Relaxed structures from a DFT study of Ni on Hf's site in HfS2 (P-3m1)

They can include metastable forms and reference structures, such as a clean host or a free molecule. Learned potentials proposed many of the starting structures, and made any amorphous part.

A periodic cell (Hf17NiS36, charge -2, atomic moments summing to 1.8 μB), relaxed in r2SCAN+rVV10 with forces of up to 0.12 eV/Å left:
54
Lattice="10.8913 0 0 5.4457 9.4321 0 0 0 11.7602" pbc="T T T"
Ni 0.004 0 0.001
Hf 7.224 6.363 0.005
Hf 14.563 6.362 0.007
Hf 12.788 9.43 0.003
Hf 10.891 6.288 0.074
S 10.895 2.041 1.397
S 3.649 2.106 1.422
S 7.25 2.105 1.423
S 5.449 5.224 1.426
S 9.066 5.228 1.431
S 12.721 5.224 1.43
S 7.228 8.41 1.409
S 10.89 8.402 1.433
S 14.557 8.407 1.417
S 9.082 1.048 4.447
S 1.814 1.052 4.445
S 10.898 4.183 4.445
S 5.447 7.339 4.445
S 9.074 7.34 4.449
S 12.716 7.338 4.445
S 5.449 1.056 4.458
S 3.634 4.19 4.45
S 7.261 4.191 4.455
Hf 0.003 0.001 5.879
Hf 3.625 0.007 5.878
Hf 7.27 0.001 5.882
Hf 1.819 3.14 5.884
Hf 9.08 3.139 5.879
Hf 5.444 3.15 5.895
Hf 3.639 6.286 5.876
Hf 7.257 6.291 5.882
Hf 10.897 6.284 5.866
S 3.632 2.096 7.321
S 7.263 2.096 7.315
S 10.896 2.095 7.313
S 5.446 5.245 7.321
S 9.078 5.24 7.303
S 12.71 5.239 7.306
S 7.262 8.384 7.312
S 10.891 8.381 7.3
S 14.527 8.38 7.31
S 1.787 1.026 10.344
S 5.454 1.03 10.327
S 3.621 4.21 10.329
S 7.277 4.204 10.33
S 10.895 4.209 10.333
S 9.093 7.328 10.335
S 12.693 7.326 10.337
S 9.116 1.022 10.352
S 5.449 7.393 10.364
Hf 5.45 3.145 11.685
Hf 3.556 0.002 11.757
Hf 1.78 3.071 11.753
Hf 9.121 3.07 11.755

A periodic cell (Hf17NiS36), relaxed in r2SCAN+rVV10 with forces of up to 0.14 eV/Å left:
54
Lattice="10.8913 0 0 5.4457 9.4321 0 0 0 11.7602" pbc="T T T"
Ni 0.001 0 0.011
Hf 3.595 0.004 0.012
Hf 7.303 0.002 0.007
Hf 1.802 3.11 0.014
Hf 5.44 3.136 0.012
Hf 9.092 3.117 0.013
Hf 3.646 6.315 0.012
Hf 7.251 6.309 0.01
Hf 10.898 6.289 0.031
S 10.89 1.921 1.349
S 7.104 8.472 1.347
S 3.635 2.097 1.446
S 7.257 2.095 1.439
S 5.445 5.234 1.435
S 12.719 5.229 1.449
S 10.89 8.401 1.442
S 14.686 8.476 1.351
S 9.069 5.232 1.451
S 1.815 1.046 4.461
S 9.078 1.047 4.46
S 5.445 1.054 4.471
S 3.635 4.191 4.475
S 7.258 4.192 4.473
S 10.891 4.188 4.454
S 5.447 7.341 4.46
S 9.069 7.343 4.451
S 12.713 7.343 4.452
Hf 0 0.001 5.897
Hf 7.266 0.003 5.895
Hf 1.811 3.137 5.896
Hf 5.447 3.143 5.913
Hf 9.079 3.138 5.895
Hf 7.259 6.296 5.896
Hf 10.89 6.292 5.88
Hf 14.526 6.297 5.896
Hf 9.071 9.431 5.897
S 3.624 2.092 7.34
S 7.269 2.092 7.341
S 10.89 2.094 7.332
S 5.446 5.249 7.339
S 9.079 5.242 7.319
S 12.702 5.244 7.318
S 7.259 8.387 7.333
S 10.892 8.382 7.322
S 14.522 8.388 7.332
S 5.451 1.034 10.341
S 3.625 4.202 10.342
S 7.266 4.197 10.341
S 12.702 7.335 10.348
S 1.657 0.959 10.429
S 9.236 0.963 10.431
S 10.896 4.196 10.354
S 9.088 7.337 10.352
S 5.451 7.518 10.443

A periodic cell (Hf17NiS36, atomic moments summing to 1.6 μB), relaxed in r2SCAN+rVV10 with forces of up to 0.12 eV/Å left:
54
Lattice="10.8913 0 0 5.4457 9.4321 0 0 0 11.7602" pbc="T T T"
Ni 0.004 0 0
Hf 9.086 3.14 0.013
Hf 10.905 6.292 0.029
Hf 12.665 3.121 0.066
Hf 9.04 9.403 0.056
S 14.691 8.481 1.278
S 10.876 2.018 1.39
S 3.65 2.099 1.447
S 7.248 2.095 1.419
S 5.442 5.236 1.412
S 12.74 5.27 1.438
S 7.182 8.409 1.377
S 10.932 8.392 1.439
S 9.069 5.243 1.454
S 1.819 1.05 4.447
S 9.077 1.052 4.445
S 7.254 4.186 4.447
S 10.894 4.184 4.439
S 5.451 7.335 4.446
S 9.07 7.342 4.441
S 12.715 7.341 4.44
S 5.445 1.059 4.45
S 3.639 4.185 4.451
Hf 0.001 0.004 5.879
Hf 3.634 0.002 5.882
Hf 7.259 0.007 5.878
Hf 1.817 3.144 5.882
Hf 5.45 3.145 5.895
Hf 9.073 3.148 5.878
Hf 3.634 6.284 5.878
Hf 7.265 6.281 5.882
Hf 10.889 6.286 5.866
S 3.627 2.095 7.325
S 7.267 2.095 7.323
S 10.889 2.101 7.316
S 5.446 5.245 7.323
S 9.084 5.243 7.312
S 12.702 5.244 7.307
S 7.262 8.381 7.311
S 10.894 8.377 7.306
S 14.521 8.384 7.308
S 5.412 1.04 10.32
S 3.606 4.16 10.321
S 7.277 4.191 10.309
S 10.906 4.196 10.347
S 9.1 7.338 10.34
S 12.695 7.331 10.313
S 9.163 1.026 10.383
S 5.471 7.415 10.372
S 1.654 0.951 10.482
Hf 7.305 0.029 11.703
Hf 5.44 3.138 11.731
Hf 3.681 6.309 11.694
Hf 7.263 6.293 11.748

A periodic cell (Hf17NiS36, charge -1, atomic moments summing to 0.9 μB), relaxed in r2SCAN+rVV10 with forces of up to 0.11 eV/Å left:
54
Lattice="10.8913 0 0 5.4457 9.4321 0 0 0 11.7602" pbc="T T T"
Ni 0.003 0.002 0.002
Hf 10.905 6.306 0.041
Hf 9.013 9.417 0.013
Hf 9.12 3.13 0.085
Hf 12.65 3.116 0.093
S 7.12 8.441 1.323
S 14.68 8.459 1.311
S 3.654 2.09 1.442
S 7.243 2.092 1.44
S 5.448 5.235 1.387
S 9.041 5.283 1.437
S 12.749 5.288 1.432
S 10.902 8.402 1.44
S 10.89 2.087 1.479
S 1.816 1.049 4.447
S 9.08 1.048 4.446
S 10.895 4.189 4.447
S 5.448 7.337 4.444
S 9.075 7.341 4.441
S 12.715 7.341 4.439
S 5.449 1.05 4.453
S 3.636 4.19 4.45
S 7.26 4.189 4.451
Hf 0.002 0 5.879
Hf 3.628 0.002 5.88
Hf 7.269 0.001 5.879
Hf 1.818 3.141 5.881
Hf 5.447 3.142 5.89
Hf 9.08 3.141 5.881
Hf 3.636 6.29 5.877
Hf 7.261 6.289 5.877
Hf 10.896 6.291 5.869
S 3.63 2.092 7.321
S 7.265 2.092 7.319
S 10.894 2.096 7.314
S 5.447 5.242 7.314
S 9.082 5.242 7.306
S 12.707 5.241 7.308
S 7.262 8.383 7.311
S 10.894 8.384 7.305
S 14.525 8.382 7.311
S 5.442 1.03 10.322
S 3.594 4.146 10.33
S 7.301 4.149 10.325
S 5.454 7.344 10.281
S 9.1 7.341 10.32
S 12.688 7.342 10.319
S 9.224 0.992 10.439
S 10.896 4.199 10.373
S 1.664 0.975 10.451
Hf 7.33 0.015 11.749
Hf 5.436 3.126 11.72
Hf 3.693 6.318 11.668
Hf 7.224 6.304 11.677

A periodic cell (Hf17NiS36, charge -1, atomic moments summing to 2.5 μB), relaxed in r2SCAN+rVV10:
54
Lattice="10.8913 0 0 5.4457 9.4321 0 0 0 11.7602" pbc="T T T"
Ni 0.006 0 0.008
Hf 7.324 0.006 0.01
Hf 3.668 6.346 0.012
Hf 7.238 6.34 0.011
Hf 10.889 6.287 0.067
S 10.882 2.041 1.384
S 3.642 2.098 1.42
S 7.246 2.111 1.431
S 5.448 5.216 1.433
S 9.064 5.228 1.443
S 12.717 5.222 1.437
S 7.227 8.398 1.403
S 10.886 8.401 1.441
S 14.569 8.416 1.4
S 1.815 1.047 4.442
S 9.081 1.046 4.441
S 5.448 1.051 4.45
S 10.895 4.186 4.442
S 5.447 7.34 4.44
S 9.075 7.341 4.44
S 12.715 7.341 4.436
S 3.636 4.19 4.451
S 7.261 4.191 4.452
Hf 0.002 0 5.876
Hf 3.63 0.001 5.878
Hf 7.267 0.001 5.875
Hf 1.818 3.14 5.879
Hf 5.449 3.142 5.89
Hf 9.079 3.138 5.876
Hf 3.634 6.292 5.875
Hf 7.261 6.293 5.877
Hf 10.894 6.29 5.863
S 3.629 2.092 7.319
S 7.266 2.092 7.316
S 10.895 2.093 7.313
S 5.447 5.245 7.313
S 9.081 5.241 7.3
S 12.707 5.241 7.303
S 7.261 8.386 7.311
S 10.894 8.382 7.303
S 14.525 8.385 7.312
S 5.457 1.032 10.324
S 3.627 4.21 10.329
S 7.279 4.204 10.322
S 10.894 4.216 10.332
S 9.098 7.323 10.336
S 12.7 7.335 10.346
S 1.775 1.017 10.367
S 9.118 1.035 10.364
S 5.461 7.393 10.382
Hf 5.454 3.144 11.7
Hf 1.784 3.088 11.754
Hf 9.104 3.093 11.755
Hf 9.019 9.428 11.756

A periodic cell (Hf17NiS36, charge +2), relaxed in r2SCAN+rVV10:
54
Lattice="10.8913 0 0 5.4457 9.4321 0 0 0 11.7602" pbc="T T T"
Hf 7.264 6.288 0.004
Hf 3.698 6.391 0.007
Ni 5.281 9.135 0.007
Hf 5.496 3.127 0.058
Hf 9.115 9.424 0.218
S 11.143 1.739 0.922
S 9.109 5.125 1.349
S 7.398 2.11 1.388
S 5.46 5.246 1.435
S 7.019 8.347 1.389
S 3.65 2.182 1.481
S 12.695 5.301 1.472
S 10.885 8.359 1.519
S 14.552 8.405 1.461
S 1.82 1.051 4.439
S 5.451 1.064 4.445
S 9.091 1.057 4.43
S 10.899 4.185 4.421
S 9.061 7.347 4.429
S 12.732 7.348 4.421
S 3.647 4.193 4.458
S 7.257 4.198 4.456
S 5.455 7.339 4.453
Hf 10.891 6.295 5.843
Hf 0.007 0.007 5.883
Hf 3.642 0.01 5.88
Hf 7.266 0.013 5.872
Hf 1.823 3.148 5.876
Hf 5.453 3.146 5.898
Hf 9.077 3.151 5.871
Hf 3.64 6.297 5.881
Hf 7.268 6.296 5.888
S 3.628 2.096 7.332
S 7.28 2.092 7.325
S 10.896 2.105 7.316
S 5.448 5.255 7.333
S 9.098 5.253 7.303
S 12.698 5.255 7.296
S 7.268 8.4 7.325
S 10.903 8.381 7.295
S 14.521 8.394 7.306
S 7.249 4.169 10.246
S 3.719 4.207 10.291
S 10.967 4.256 10.279
S 12.721 7.342 10.33
S 5.455 7.359 10.315
S 9.164 0.841 10.363
S 5.341 1.014 10.409
S 9.046 7.454 10.379
S 1.385 1.074 10.84
Hf 9.056 3.154 11.543
Hf 1.975 3.42 11.745
Hf 10.865 6.328 11.717
Hf 12.733 9.431 11.749

A periodic cell (Hf17NiS36, charge +1, atomic moments summing to 0.8 μB), relaxed in r2SCAN+rVV10:
54
Lattice="10.8913 0 0 5.4457 9.4321 0 0 0 11.7602" pbc="T T T"
Hf 5.484 3.128 0.046
Hf 12.755 9.418 0.017
Hf 9.104 9.429 0.207
S 11.146 1.754 0.937
S 9.089 5.137 1.344
S 7.39 2.114 1.395
S 5.466 5.247 1.425
S 7.023 8.355 1.37
S 3.662 2.18 1.483
S 12.697 5.297 1.465
S 10.871 8.364 1.518
S 14.523 8.382 1.477
S 1.824 1.056 4.437
S 5.452 1.069 4.445
S 9.091 1.065 4.436
S 10.899 4.187 4.432
S 9.067 7.349 4.439
S 12.718 7.346 4.438
S 3.648 4.194 4.455
S 7.261 4.197 4.455
S 5.462 7.343 4.454
Hf 0.01 0.011 5.878
Hf 3.642 0.014 5.877
Hf 7.268 0.013 5.872
Hf 1.826 3.149 5.878
Hf 5.454 3.15 5.897
Hf 9.079 3.155 5.882
Hf 3.642 6.298 5.878
Hf 7.267 6.295 5.89
Hf 10.895 6.296 5.861
S 3.632 2.098 7.331
S 7.276 2.095 7.325
S 10.899 2.106 7.317
S 5.452 5.249 7.327
S 12.706 5.25 7.301
S 9.091 5.251 7.312
S 7.274 8.402 7.321
S 10.899 8.388 7.302
S 14.524 8.397 7.302
S 7.262 4.152 10.248
S 3.713 4.198 10.294
S 10.956 4.265 10.28
S 5.45 7.32 10.279
S 12.715 7.346 10.336
S 9.168 0.846 10.371
S 5.355 1.008 10.412
S 9.058 7.45 10.372
S 1.407 1.078 10.82
Hf 9.061 3.145 11.558
Hf 12.849 3.402 11.743
Hf 7.239 6.307 11.729
Hf 10.865 6.318 11.729
Hf 3.704 6.401 11.759
Ni 5.28 9.138 11.757

A periodic cell (Hf17NiS36, charge +1, atomic moments summing to 2.3 μB), relaxed in r2SCAN+rVV10 with forces of up to 0.15 eV/Å left:
54
Lattice="10.8913 0 0 5.4457 9.4321 0 0 0 11.7602" pbc="T T T"
Ni 0.001 0.002 0.015
Hf 9.089 3.139 0.042
Hf 9.041 9.411 0.049
Hf 12.666 3.124 0.084
Hf 10.927 6.3 0.053
S 14.696 8.479 1.297
S 10.879 2.026 1.419
S 7.233 2.101 1.435
S 5.443 5.227 1.412
S 7.171 8.416 1.365
S 3.643 2.09 1.462
S 9.062 5.257 1.46
S 12.748 5.269 1.464
S 10.918 8.404 1.462
S 1.81 1.047 4.458
S 9.079 1.048 4.457
S 5.449 1.051 4.47
S 3.633 4.191 4.467
S 7.261 4.19 4.469
S 10.891 4.184 4.458
S 5.446 7.342 4.453
S 9.075 7.339 4.455
S 12.713 7.342 4.452
Hf 0.001 0 5.896
Hf 3.622 0.003 5.893
Hf 7.27 -0.001 5.898
Hf 1.815 3.14 5.898
Hf 5.441 3.147 5.907
Hf 9.082 3.138 5.9
Hf 3.633 6.293 5.893
Hf 7.254 6.295 5.891
Hf 10.897 6.288 5.884
S 3.626 2.092 7.34
S 7.261 2.094 7.337
S 10.892 2.093 7.338
S 9.076 5.244 7.322
S 12.706 5.242 7.324
S 5.447 5.25 7.335
S 7.26 8.385 7.334
S 10.889 8.384 7.322
S 14.526 8.386 7.334
S 5.423 1.027 10.324
S 3.592 4.164 10.327
S 7.278 4.176 10.329
S 12.697 7.341 10.326
S 9.168 1.018 10.421
S 10.898 4.204 10.376
S 9.108 7.33 10.353
S 5.461 7.409 10.374
S 1.644 0.955 10.492
Hf 7.301 0.021 11.738
Hf 5.414 3.13 11.735
Hf 3.674 6.307 11.706
Hf 7.253 6.292 11.746

A periodic cell (Hf17NiS36, charge +1, atomic moments summing to 0.9 μB), relaxed in r2SCAN+rVV10 with forces of up to 0.11 eV/Å left:
54
Lattice="10.8913 0 0 5.4457 9.4321 0 0 0 11.7602" pbc="T T T"
Hf 14.585 6.425 0.007
Hf 5.476 3.161 0.059
Hf 7.274 6.375 0.183
Hf 9.094 9.394 0.328
S 11.131 1.668 0.914
S 7.379 2.125 1.365
S 9.137 5.105 1.378
S 14.499 8.444 1.41
S 3.616 2.221 1.484
S 5.415 5.264 1.478
S 12.686 5.304 1.468
S 10.967 8.374 1.512
S 7.292 8.293 1.624
S 9.093 1.048 4.441
S 10.903 4.177 4.445
S 12.728 7.335 4.443
S 1.824 1.046 4.462
S 5.449 1.053 4.459
S 3.64 4.187 4.465
S 7.262 4.192 4.465
S 5.456 7.333 4.468
S 9.079 7.333 4.468
Hf 3.64 0 5.9
Hf 7.271 0.002 5.883
Hf 1.826 3.138 5.895
Hf 5.451 3.143 5.902
Hf 9.08 3.14 5.886
Hf 3.644 6.287 5.893
Hf 7.269 6.287 5.904
Hf 10.903 6.283 5.877
Hf 5.454 9.43 5.894
S 3.635 2.091 7.346
S 7.271 2.089 7.326
S 10.898 2.094 7.329
S 5.449 5.24 7.339
S 9.094 5.237 7.322
S 12.713 5.239 7.319
S 7.266 8.389 7.342
S 10.908 8.377 7.317
S 14.525 8.382 7.318
S 9.011 0.995 10.213
S 3.691 4.229 10.294
S 7.2 4.265 10.29
S 10.954 4.271 10.282
S 12.702 7.338 10.313
S 5.278 1.048 10.427
S 5.464 7.355 10.361
S 9.018 7.475 10.434
S 1.331 1.054 10.921
Hf 9.002 3.18 11.495
Hf 7.27 0.048 11.645
Ni 15.973 9.164 11.648
Hf 12.844 3.44 11.732
Hf 10.852 6.343 11.735

A periodic cell (Hf35NiS72, charge -2, atomic moments summing to 1.8 μB), relaxed in r2SCAN+rVV10:
108
Lattice="10.8913 -6.2881 -5.8801 0 12.5762 -5.8801 10.8913 6.2881 5.8801" pbc="T T T"
S 10.891 -2.096 -7.319
S 9.082 1.043 -7.308
S 12.7 1.043 -7.308
S 7.262 4.193 -7.31
S 10.892 4.189 -7.309
S 14.521 4.193 -7.31
S 5.444 7.344 -7.306
S 9.074 7.338 -7.309
S 12.709 7.337 -7.309
S 16.339 7.344 -7.306
S 3.631 10.479 -7.317
S 7.254 10.477 -7.307
S 10.891 10.479 -7.31
S 14.529 10.477 -7.307
S 18.152 10.479 -7.316
Hf 9.134 -3.245 -5.881
Hf 7.281 -0.035 -5.88
Hf 10.891 -0.037 -5.859
Hf 5.446 3.144 -5.879
Hf 9.076 3.133 -5.879
Hf 12.707 3.133 -5.879
Hf 3.61 6.323 -5.879
Hf 7.252 6.293 -5.879
Hf 10.891 6.287 -5.886
Hf 14.531 6.293 -5.879
Hf 9.068 9.438 -5.879
Hf 12.715 9.438 -5.879
Hf 16.368 9.45 -5.857
Hf 1.758 9.533 -5.878
Hf 5.415 9.45 -5.858
Hf 20.024 9.532 -5.877
Hf 18.266 12.576 -5.879
S 10.892 -4.229 -4.454
S 7.261 2.092 -4.452
S 14.522 2.092 -4.452
S 5.443 5.241 -4.452
S 9.076 5.24 -4.451
S 12.706 5.24 -4.451
S 16.34 5.241 -4.452
S 10.891 8.383 -4.451
S 1.788 11.546 -4.45
S 9.074 11.53 -4.452
S 12.709 11.53 -4.452
S 9.075 -1.058 -4.448
S 12.708 -1.058 -4.448
S 10.891 2.095 -4.446
S 3.623 8.387 -4.446
S 7.261 8.384 -4.445
S 14.521 8.384 -4.445
S 18.159 8.387 -4.445
S 5.44 11.534 -4.447
S 16.343 11.534 -4.446
S 19.995 11.545 -4.449
S 1.788 1.03 -1.43
S 5.44 1.042 -1.433
S 9.074 1.046 -1.427
S 12.709 1.046 -1.427
S 16.343 1.042 -1.432
S 19.995 1.03 -1.428
S 3.623 4.189 -1.434
S 7.262 4.192 -1.434
S 10.892 4.192 -1.428
S 14.521 4.192 -1.434
S 18.16 4.188 -1.433
S 5.443 7.335 -1.427
S 9.077 7.336 -1.427
S 12.706 7.336 -1.428
S 16.34 7.334 -1.427
S 7.261 10.484 -1.426
S 10.892 10.48 -1.433
S 14.522 10.483 -1.426
S 9.075 13.633 -1.431
S 12.708 13.633 -1.431
S 10.891 16.804 -1.424
Ni 0.001 0 0.001
Hf 3.517 0 0
Hf 7.221 0 0.001
Hf 10.892 0 0.001
Hf 14.562 0 0.001
Hf 1.758 3.044 -0.002
Hf 5.415 3.126 -0.021
Hf 9.068 3.138 0
Hf 12.715 3.138 0
Hf 16.368 3.126 -0.021
Hf 3.61 6.253 0
Hf 7.252 6.283 0
Hf 10.892 6.288 0.007
Hf 14.531 6.283 0
Hf 5.446 9.432 0.001
Hf 9.076 9.443 0.001
Hf 12.707 9.443 0
Hf 7.281 12.611 0.002
Hf 10.892 12.612 -0.02
S 3.631 2.097 1.437
S 7.254 2.099 1.428
S 10.891 2.097 1.432
S 14.529 2.099 1.428
S 18.152 2.096 1.438
S 5.444 5.232 1.428
S 9.074 5.239 1.43
S 12.709 5.238 1.43
S 16.339 5.232 1.428
S 7.262 8.383 1.431
S 10.892 8.387 1.431
S 14.521 8.383 1.431
S 9.082 11.533 1.429
S 12.7 11.533 1.429
S 10.892 14.672 1.44

A periodic cell (Hf35NiS72), relaxed in r2SCAN+rVV10:
108
Lattice="10.8913 -6.2881 -5.8801 0 12.5762 -5.8801 10.8913 6.2881 5.8801" pbc="T T T"
S 10.893 -2.103 -7.315
S 9.081 1.038 -7.309
S 12.706 1.038 -7.309
S 7.265 4.192 -7.314
S 10.893 4.188 -7.31
S 14.521 4.192 -7.314
S 5.441 7.342 -7.31
S 9.076 7.337 -7.31
S 12.711 7.337 -7.309
S 16.344 7.341 -7.31
S 3.627 10.482 -7.316
S 7.253 10.482 -7.309
S 10.893 10.476 -7.313
S 14.532 10.481 -7.309
S 18.16 10.482 -7.315
Hf 9.099 -3.181 -5.881
Hf 7.27 -0.015 -5.882
Hf 10.893 -0.018 -5.876
Hf 9.08 3.138 -5.879
Hf 12.706 3.138 -5.879
Hf 7.26 6.291 -5.879
Hf 10.893 6.287 -5.879
Hf 14.526 6.291 -5.879
Hf 5.433 9.44 -5.877
Hf 9.072 9.432 -5.878
Hf 12.713 9.432 -5.878
Hf 16.353 9.439 -5.877
Hf 1.797 9.466 -5.882
S 10.893 -4.371 -4.534
S 7.262 2.086 -4.452
S 14.524 2.086 -4.453
S 5.439 5.243 -4.453
S 16.347 5.243 -4.453
S 9.069 11.532 -4.451
S 12.716 11.532 -4.451
S 1.661 11.617 -4.536
S 20.125 11.617 -4.536
S 9.087 -1.078 -4.446
S 12.699 -1.079 -4.446
S 10.893 2.089 -4.448
S 9.075 5.238 -4.449
S 12.71 5.238 -4.449
S 3.611 8.406 -4.447
S 7.257 8.386 -4.448
S 10.893 8.386 -4.449
S 14.529 8.386 -4.448
S 18.176 8.406 -4.447
S 5.416 11.533 -4.446
S 16.37 11.534 -4.446
S 5.416 1.04 -1.438
S 9.069 1.041 -1.431
S 12.716 1.041 -1.431
S 16.369 1.041 -1.438
S 3.611 4.167 -1.437
S 7.257 4.187 -1.436
S 10.893 4.188 -1.435
S 14.528 4.188 -1.436
S 18.176 4.167 -1.437
S 5.439 7.33 -1.432
S 9.076 7.336 -1.435
S 12.71 7.336 -1.435
S 16.347 7.33 -1.432
S 7.262 10.488 -1.432
S 10.893 10.485 -1.437
S 14.524 10.488 -1.432
S 9.087 13.652 -1.438
S 12.699 13.653 -1.439
S 1.662 0.957 -1.349
S 20.124 0.958 -1.348
S 10.893 16.947 -1.348
Ni 0.002 -0.002 -0.001
Hf 3.59 -0.001 -0.002
Hf 7.246 -0.001 -0.001
Hf 10.893 -0.001 -0.001
Hf 14.539 -0.001 -0.001
Hf 18.197 -0.001 -0.002
Hf 1.795 3.106 -0.001
Hf 5.433 3.135 -0.007
Hf 9.072 3.142 -0.005
Hf 12.713 3.142 -0.005
Hf 16.353 3.135 -0.007
Hf 3.625 6.273 -0.002
Hf 7.26 6.282 -0.005
Hf 10.893 6.286 -0.005
Hf 14.526 6.283 -0.005
Hf 5.447 9.43 -0.002
Hf 9.08 9.435 -0.006
Hf 12.706 9.435 -0.006
Hf 16.339 9.431 -0.003
Hf 7.27 12.588 -0.003
Hf 10.893 12.591 -0.008
Hf 14.516 12.588 -0.003
Hf 9.099 15.754 -0.002
S 3.627 2.091 1.432
S 7.253 2.093 1.426
S 10.893 2.098 1.43
S 14.532 2.093 1.426
S 18.159 2.092 1.432
S 5.442 5.232 1.426
S 9.075 5.237 1.426
S 12.711 5.237 1.426
S 16.344 5.233 1.426
S 7.265 8.382 1.43
S 10.893 8.386 1.425
S 14.521 8.382 1.43
S 9.081 11.536 1.425
S 12.705 11.536 1.425
S 10.893 14.676 1.431

A periodic cell (Hf35NiS72, charge -1, atomic moments summing to 0.9 μB), relaxed in r2SCAN+rVV10:
108
Lattice="10.8913 -6.2881 -5.8801 0 12.5762 -5.8801 10.8913 6.2881 5.8801" pbc="T T T"
S 10.891 -2.098 -7.275
S 9.086 1.045 -7.309
S 12.695 1.046 -7.31
S 7.264 4.195 -7.312
S 10.893 4.193 -7.308
S 14.521 4.193 -7.315
S 5.439 7.34 -7.305
S 9.074 7.344 -7.304
S 12.711 7.343 -7.303
S 16.346 7.338 -7.304
S 3.635 10.493 -7.332
S 7.249 10.479 -7.309
S 10.89 10.483 -7.31
S 14.534 10.485 -7.305
S 18.147 10.491 -7.334
Hf 7.276 -0.018 -5.884
Hf 10.892 -0.006 -5.856
Hf 14.505 -0.016 -5.884
Hf 5.446 3.144 -5.879
Hf 9.078 3.14 -5.877
Hf 12.71 3.141 -5.877
Hf 3.616 6.306 -5.874
Hf 7.256 6.296 -5.876
Hf 10.892 6.292 -5.879
Hf 14.529 6.292 -5.876
Hf 5.415 9.446 -5.87
Hf 9.069 9.444 -5.875
Hf 12.713 9.444 -5.876
Hf 16.369 9.445 -5.869
Hf 3.524 12.574 -5.874
Hf 7.223 12.572 -5.879
Hf 9.138 -3.191 -5.794
Hf 12.64 -3.194 -5.79
S 3.589 8.409 -4.469
S 18.197 8.409 -4.471
S 16.375 11.533 -4.452
S 1.659 11.588 -4.535
S 20.128 11.593 -4.542
S 10.888 -4.195 -4.376
S 9.074 -1.029 -4.422
S 12.708 -1.027 -4.421
S 7.261 2.096 -4.45
S 10.893 2.109 -4.436
S 14.524 2.097 -4.448
S 5.441 5.243 -4.448
S 9.076 5.242 -4.446
S 12.708 5.242 -4.445
S 16.344 5.243 -4.447
S 7.254 8.391 -4.447
S 10.891 8.389 -4.447
S 14.528 8.388 -4.449
S 5.408 11.53 -4.447
S 9.066 11.537 -4.447
S 12.72 11.539 -4.45
S 9.075 13.603 -1.457
S 12.709 13.605 -1.456
S 10.895 16.77 -1.503
S 5.408 1.043 -1.426
S 9.063 1.037 -1.428
S 12.716 1.039 -1.43
S 16.375 1.046 -1.431
S 3.586 4.167 -1.406
S 7.255 4.188 -1.429
S 10.892 4.187 -1.431
S 14.529 4.186 -1.431
S 18.194 4.167 -1.409
S 5.439 7.334 -1.43
S 9.075 7.335 -1.432
S 12.708 7.334 -1.431
S 16.342 7.333 -1.43
S 7.259 10.48 -1.43
S 10.889 10.467 -1.441
S 14.522 10.48 -1.428
S 1.655 0.983 -1.336
S 20.124 0.988 -1.343
Hf 9.143 15.771 -0.088
Hf 12.645 15.768 -0.084
Ni 0 0.001 0.001
Hf 10.891 0 0.001
Hf 14.559 0.005 0.001
Hf 18.259 0.002 -0.004
Hf 5.414 3.131 -0.008
Hf 9.07 3.132 -0.002
Hf 12.714 3.132 -0.003
Hf 16.367 3.131 -0.008
Hf 7.254 6.284 -0.001
Hf 10.891 6.284 0.001
Hf 14.527 6.28 -0.002
Hf 5.446 9.432 0.001
Hf 9.073 9.436 -0.001
Hf 12.705 9.436 0
Hf 7.278 12.592 0.007
Hf 10.891 12.582 -0.022
S 7.249 2.091 1.428
S 10.892 2.093 1.432
S 14.534 2.097 1.432
S 5.437 5.238 1.427
S 9.072 5.233 1.426
S 12.709 5.232 1.426
S 16.344 5.236 1.428
S 7.262 8.383 1.437
S 10.889 8.383 1.43
S 14.519 8.381 1.434
S 9.087 11.53 1.433
S 12.697 11.531 1.432
S 10.892 14.674 1.397
S 3.636 2.085 1.456
S 18.147 2.084 1.454
